First-principles data

Al1 La1 O6 Pb1 Ti1 in F-43m, no. 216, uniaxial [001] strain of +3%
functional: revPBE
computed band gap: 2.45 eV

Sb1 Se4 Y1 in Cmc2_1, no. 36, at p = 1.5 GPa
functional: r2SCAN
remark: doubtful: the gap is so narrow that the bands may be crossed or inverted
computed band gap: 0.13 eV

Sn4Ge4Te9S3 in P1
functional: HSE06@PBE
computed band gap: 0.75 eV

C2 Si1 Ti1 in P6_3mc, no. 186
functional: HSE03
computed band gap: 1.50 eV

CsLaCl4 (cesium lanthanum chloride) in R-3m, no. 166, at p = 3 GPa
functional: rSCAN
computed band gap: 4.83 eV

CsSrBr3 in Pnma, +2% biaxial strain in the (001) plane
functional: PBE
computed band gap: 4.44 eV

anti-Ruddlesden-Popper Ca4Sb2O in I4/mmm, +1.6% biaxial strain in the (001) plane
functional: GLLB-SC
computed band gap: 2.02 eV

Mo1 S1 Se4 Te3 W3 in Pm, no. 6, [100]–[010] shear strain: +2.25%
functional: LDA
computed band gap: 0.61 eV

TaWMoP3 (tantalum tungsten molybdenum phosphide) in Amm2, no. 38, uniaxial [100] strain of +1.2%
functional: r2SCAN+rVV10+SOC
computed band gap: 0.00 eV

zinc-blende SiGe, biaxial ε_∥ = +1.2%, (110) plane
functional: PW91
computed band gap: 0.48 eV
experiment: Si0.5Ge0.5 (alloy, amorphous): optical gap 1.45 eV (film, hydrogenated a-Si,Ge:H, about 50 at.% Ge, glow discharge, Tauc plot)

CaCu2O4 (calcium copper oxide) in I4_1/a, no. 88, biaxial ε_∥ = -4.5%, (001) plane
functional: GLLB-SC
computed band gap: 1.42 eV

HfTaSe4 (hafnium tantalum selenide) in C2/m, no. 12, biaxial ε_∥ = -3%, (001) plane
functional: PBE+D3(BJ)
computed band gap: 0.00 eV

calcium dicarbide-III
functional: HSE06@PBE
computed band gap: 3.50 eV

Se1 Te2 Zn3 in I-4m2, no. 119
functional: LDA
computed band gap: 0.91 eV

Ga4 S1 Se3 in P3m1, no. 156, [11-20]–[0001] shear strain: +2.4%
functional: HSE06@PBE
computed band gap: 1.74 eV

Na4Br3Cl in Pm-3m, +2% biaxial strain in the (001) plane, other dimensions held
functional: SCAN
computed band gap: 5.10 eV

S7 Se1 W4 in Pm, no. 6, biaxial ε_∥ = -0.8%, (001) plane
functional: PBE+D3(BJ)
computed band gap: 0.88 eV

Pt-Cu-Al compound PtCuAl in Imma, no. 74
functional: PBE
computed band gap: 0.00 eV

In3Ga2AlN6 (indium gallium aluminum nitride) in Cm, no. 8, uniaxial [001] strain of +1%
functional: HSE06@PBE
computed band gap: 1.49 eV

tin(IV) oxide in P6_222, no. 180, at p = 6 GPa
functional: r2SCAN
computed band gap: 2.26 eV
experiment: SnO2 (P42/mnm) at ambient pressure: band gap 3.5 eV (approximate)

Mg2Cd3O5 (magnesium cadmium oxide) in Imm2, no. 44, lattice fixed to that of Mg2Zn3O5
functional: optB88-vdW
computed band gap: 0.75 eV

As1 Br1 Mg2 in R3m, no. 160, at p = 2 GPa
functional: GW (G0W0@PBE)
computed band gap: 0.88 eV

lanthanum indium oxide in R-3c, no. 167
functional: HSEsol
computed band gap: 4.43 eV

ZrSn2N4 in P21/m, at 5 GPa
functional: PBE
computed band gap: 0.92 eV

S5 Se3 Sn4 in Cm, no. 8, biaxial ε_∥ = -0.5%, (001) plane
functional: PBEsol
computed band gap: 0.44 eV
experiment: unstrained SnS1.25Se0.75 (alloy, P-3m1): optical gap 1.71 eV (300 K, piezoreflectance)

Pt2 S4 Se1 Te3 Ti2, two-dimensional structure
functional: PBEsol
computed band gap: 0.00 eV

HfSnO4 (hafnium tin oxide) in P4/mmm, no. 123
functional: rSCAN
computed band gap: 1.46 eV

antifluorite dirubidium sulfide in Fm-3m, no. 225, at p = 2 GPa
functional: PBE+D3(BJ)
computed band gap: 2.27 eV

VSe2, sheet
functional: HSEsol
computed band gap: 0.00 eV

HfTi3O8 (hafnium titanium oxide) in C2/m, no. 12
functional: PBE+rVV10L
computed band gap: 1.91 eV

Hf1 O8 Si1 Ti1 Zr1 in I-4m2, no. 119, biaxial ε_∥ = +1%, (110) plane
functional: GW (G0W0@PBE)
computed band gap: 5.76 eV

Zr-Li-Pb compound ZrLiPb2 in P4/nmm, no. 129
functional: LAK
computed band gap: 0.00 eV